Simulation summary

Compound & Symmetry & System & Theory & Remark & Result & measured \\
\hline
InGaSe2 & P4/mmm & - & DFT (PBEsol) & - & mean density of states in a window of roughly ±0.2 eV centred on E$_{F}$ 0.393 states/eV per atom; ⟨v$_{F}$⟩ 8.023 10⁵ m/s; G$_{VRH}$ 21.61 GPa; isotropic Young's modulus in the Voigt–Reuss–Hill (VRH) scheme 58.19 GPa; C11 91.91 GPa; C12 55.43 GPa & - \\
Li13Sn5 & P-3m1 & -1.6% uniaxial strain along [1-100] & DFT (PBEsol) & - & volume per atom 17 Å³ per atom & unstrained Li13Sn5 (P-3m1): volume 18.20 Å³/atom (diffraction) \\
TiHfS$_{4}$ & No. 164 & (0001)-plane biaxial strain: -2% & rev-vdW-DF2 & - & strain-induced change in total energy 9.353 meV atom⁻¹; mean in-plane normal stress in the tension-positive convention -3.640 GPa & - \\
ZrGeSiN4 & Cm & - & DFT (PBEsol) & without LO-TO splitting & highest Γ-point phonon frequency 953 cm-1 & - \\